First-principles data

At the PET-OMat-S (machine-learned potential) level, the tin cadmium mercury selenide SnCdHgSe$_3$ (P3m1) shows an elastic stiffness constant C$_{11}$ of 34.12 GPa, an elastic stiffness constant C$_{12}$ of 43.52 GPa, an elastic stiffness constant C$_{13}$ of 26.25 GPa, an elastic stiffness constant C$_{33}$ of 53.53 GPa and an elastic stiffness constant C$_{44}$ of -27.39 GPa. According to PET-MAD-S 1.6 (machine-learned potential), the cesium indium niobium bromide Cs$_4$InNbBr$_{12}$ (R-3m) has an elastic stiffness constant C$_{11}$ of 16.01 GPa, an elastic stiffness constant C$_{12}$ of 5.33 GPa, an elastic stiffness constant C$_{13}$ of 6.01 GPa, an elastic stiffness constant C$_{33}$ of 18.41 GPa and an elastic stiffness constant C$_{44}$ of 1.87 GPa. According to PET-OMat-S (machine-learned potential), Li2TlIn (F-43m) has an elastic stiffness constant C$_{11}$ of 11.22 GPa, an elastic stiffness constant C$_{12}$ of 21.69 GPa and an elastic stiffness constant C$_{44}$ of 10.13 GPa. At the PET-OMat-S (machine-learned potential) level, NiPt intermetallic (Pm-3m) (remark: doubtful: the cell is unstable against strain in DFT) shows an elastic stiffness constant C$_{11}$ of 157.0 GPa, an elastic stiffness constant C$_{12}$ of 238.7 GPa and an elastic stiffness constant C$_{44}$ of 138.8 GPa. At the MACE-MPA-0 (machine-learned potential) level, Ba$_2$Hf$_2$Se$_3$Te$_3$ (P-6m2) shows an elastic stiffness constant C$_{11}$ of 56.45 GPa, an elastic stiffness constant C$_{12}$ of 31.38 GPa, an elastic stiffness constant C$_{13}$ of 18.36 GPa, an elastic stiffness constant C$_{33}$ of 66.70 GPa and an elastic stiffness constant C$_{44}$ of -11.72 GPa. At the MACE-MPA-0+D3(BJ) (machine-learned potential) level, LiAsO2 (P4mm) (remark: doubtful: it relaxed to a cell whose proportions differ from the given one's by over 8%) shows an elastic stiffness constant C$_{11}$ of 66.40 GPa, an elastic stiffness constant C$_{12}$ of 131.5 GPa, an elastic stiffness constant C$_{13}$ of 16.86 GPa, an elastic stiffness constant C$_{33}$ of 36.24 GPa and an elastic stiffness constant C$_{44}$ of -10.16 GPa. According to vdW-DF-cx, the titanium oxide TiO$_2$ (P4$_2$/nmc) (remark: doubtful: the cell is unstable against strain in DFT) has an elastic stiffness constant C$_{11}$ of 304.8 GPa, an elastic stiffness constant C$_{12}$ of 330.1 GPa, an elastic stiffness constant C$_{13}$ of 71.90 GPa, an elastic stiffness constant C$_{33}$ of 210.6 GPa and an elastic stiffness constant C$_{44}$ of -142.9 GPa. Experiment gives Nb (Im-3m) at ambient pressure a C11 of 250.3 GPa (single crystal, 77 K, ultrasonic pulse-echo) and a C44 of 28.5 GPa (300 K). Experiment gives Nb (bcc, Im-3m) at ambient pressure a C12 of 134.5 GPa (single crystal, 300 K, adiabatic). At the MACE-MPA-0 (machine-learned potential) level, Nb (at p = 2 GPa) shows an elastic stiffness constant C$_{11}$ of 246.9 GPa, an elastic stiffness constant C$_{12}$ of 129.9 GPa and an elastic stiffness constant C$_{44}$ of -17.16 GPa. At the PET-OMAD-S (machine-learned potential) level, Au$_3$Cl$_2$Br (I4/mmm) (remark: doubtful: the cell is unstable against strain in DFT) shows an elastic stiffness constant C$_{11}$ of 60.30 GPa, an elastic stiffness constant C$_{12}$ of 62.97 GPa, an elastic stiffness constant C$_{13}$ of 72.86 GPa, an elastic stiffness constant C$_{33}$ of 114.2 GPa and an elastic stiffness constant C$_{44}$ of -2.17 GPa. At the GGA-PBE level, NbMo$_3$ intermetallic (Pm-3m) (remark: doubtful: the cell is unstable against strain in DFT) shows an elastic stiffness constant C$_{11}$ of -24.62 GPa, an elastic stiffness constant C$_{12}$ of 338.8 GPa and an elastic stiffness constant C$_{44}$ of -140.4 GPa. At the PET-OMAD-S (machine-learned potential) level, Li$_2$PbSbBi (P4mm) shows an elastic stiffness constant C$_{11}$ of 26.83 GPa, an elastic stiffness constant C$_{12}$ of 34.40 GPa, an elastic stiffness constant C$_{13}$ of 28.58 GPa, an elastic stiffness constant C$_{33}$ of 43.50 GPa and an elastic stiffness constant C$_{44}$ of -3.61 GPa. According to MACE-MPA-0 (machine-learned potential), the sodium silver selenide NaAgSe (I4/mmm) has an elastic stiffness constant C$_{11}$ of 20.90 GPa, an elastic stiffness constant C$_{12}$ of 20.97 GPa, an elastic stiffness constant C$_{13}$ of 8.84 GPa, an elastic stiffness constant C$_{33}$ of 45.69 GPa and an elastic stiffness constant C$_{44}$ of 0.54 GPa. At the GGA-PBE level, PbHgSeTe (P3m1) shows an elastic stiffness constant C$_{11}$ of 42.23 GPa, an elastic stiffness constant C$_{12}$ of 20.37 GPa, an elastic stiffness constant C$_{13}$ of 15.27 GPa, an elastic stiffness constant C$_{33}$ of 30.45 GPa and an elastic stiffness constant C$_{44}$ of -8.65 GPa. According to PET-OMat-S (machine-learned potential), MoNi intermetallic (R-3m) has an elastic stiffness constant C$_{11}$ of 248.2 GPa, an elastic stiffness constant C$_{12}$ of 232.5 GPa, an elastic stiffness constant C$_{13}$ of 117.9 GPa, an elastic stiffness constant C$_{33}$ of 363.0 GPa and an elastic stiffness constant C$_{44}$ of 68.50 GPa. At the SevenNet-0 (machine-learned potential) level, Ru2CoNiGe4 (R-3m) (remark: doubtful: it relaxed to a cell whose proportions differ from the given one's by over 8%) shows an elastic stiffness constant C$_{11}$ of 217.1 GPa, an elastic stiffness constant C$_{12}$ of 180.1 GPa, an elastic stiffness constant C$_{13}$ of 149.5 GPa, an elastic stiffness constant C$_{33}$ of 154.1 GPa and an elastic stiffness constant C$_{44}$ of -18.27 GPa. According to PET-OMat-S (machine-learned potential), NiCd$_4$ intermetallic (I4/mmm) (remark: doubtful: the cell is unstable against strain in DFT) has an elastic stiffness constant C$_{11}$ of 65.44 GPa, an elastic stiffness constant C$_{12}$ of 48.77 GPa, an elastic stiffness constant C$_{13}$ of 33.79 GPa, an elastic stiffness constant C$_{33}$ of 96.61 GPa and an elastic stiffness constant C$_{44}$ of -13.20 GPa. According to PET-OMat-S (machine-learned potential), Ga$_2$PCl (R-3m) has an elastic stiffness constant C$_{11}$ of 70.94 GPa, an elastic stiffness constant C$_{12}$ of 36.82 GPa, an elastic stiffness constant C$_{13}$ of 36.01 GPa, an elastic stiffness constant C$_{33}$ of 71.44 GPa and an elastic stiffness constant C$_{44}$ of -5.31 GPa. According to rev-vdW-DF2, Al2NP (P-6m2) (remark: doubtful: the cell is unstable against strain in DFT) has an elastic stiffness constant C$_{11}$ of 175.8 GPa, an elastic stiffness constant C$_{12}$ of 201.1 GPa, an elastic stiffness constant C$_{13}$ of 30.22 GPa, an elastic stiffness constant C$_{33}$ of 44.57 GPa and an elastic stiffness constant C$_{44}$ of 12.41 GPa. At the PET-OMAD-S (machine-learned potential) level, the lead cadmium telluride PbCdTe$_2$ (P3m1) shows an elastic stiffness constant C$_{11}$ of 38.12 GPa, an elastic stiffness constant C$_{12}$ of 21.20 GPa, an elastic stiffness constant C$_{13}$ of 22.64 GPa, an elastic stiffness constant C$_{33}$ of 43.08 GPa and an elastic stiffness constant C$_{44}$ of -13.48 GPa. At the EAM (force field) level, NiAl$_2$ intermetallic (I4/mmm) shows an elastic stiffness constant C$_{11}$ of 48.85 GPa, an elastic stiffness constant C$_{12}$ of 78.65 GPa, an elastic stiffness constant C$_{13}$ of 68.92 GPa, an elastic stiffness constant C$_{33}$ of 141.9 GPa and an elastic stiffness constant C$_{44}$ of 33.42 GPa. According to SevenNet-l3i5 (machine-learned potential), the titanium vanadium oxide TiVO$_4$ (I-4m2) has an elastic stiffness constant C$_{11}$ of 156.0 GPa, an elastic stiffness constant C$_{12}$ of 235.0 GPa, an elastic stiffness constant C$_{13}$ of 113.4 GPa, an elastic stiffness constant C$_{33}$ of 161.5 GPa and an elastic stiffness constant C$_{44}$ of 36.28 GPa. At the PET-OMat-S (machine-learned potential) level, FeCoPt$_2$ intermetallic (Fm-3m) (remark: not the ground state) shows an elastic stiffness constant C$_{11}$ of 73.79 GPa, an elastic stiffness constant C$_{12}$ of 227.2 GPa and an elastic stiffness constant C$_{44}$ of 111.6 GPa. At the rev-vdW-DF2 level, C (R-3m) (remark: doubtful: the cell is unstable against strain in DFT) shows an elastic stiffness constant C$_{11}$ of 1034 GPa, an elastic stiffness constant C$_{12}$ of 179.6 GPa, an elastic stiffness constant C$_{13}$ of -5.32 GPa, an elastic stiffness constant C$_{33}$ of 41.24 GPa and an elastic stiffness constant C$_{44}$ of -65.11 GPa. According to GGA-PBEsol, Sr$_2$AgO$_6$I (Fm-3m) (keeping the Ba$_2$AgO$_6$I lattice) (remark: doubtful) has an elastic stiffness constant C$_{11}$ of 117.0 GPa, an elastic stiffness constant C$_{12}$ of 61.43 GPa and an elastic stiffness constant C$_{44}$ of -16.46 GPa.